| Crystal | Symmetry | Functional | Result | measured |
|---|---|---|---|---|
| Nb2FeP3 | R-3c | DFT-PBE | largest atomic moment 1.97 μB; magnetisation 0.00 T; size of the spin polarisation at Fermi level 0.0 %; lead of parallel spins over the best other order -7 meV per magnetic atom | - |
| LiYRh4B4 | F222 | DFT-PBE | density 6.53 g/cm³; energy above competing phases 68 meV/atom; cohesive energy 5.91 eV/atom; states at Fermi level 0.19 per eV per atom | - |
| ZnV2O6 | I4/mmm | r2SCAN+U | volume 27.1 Å³ per atom | ZnV2O6 (C2): volume 11.07 Å³/atom (diffraction) |
| CrThS3 | Pnma | r2SCAN+rVV10 | largest atomic moment 3.23 μB; magnetisation 0.00 T; lead of parallel spins over the best other order -13 meV per magnetic atom | - |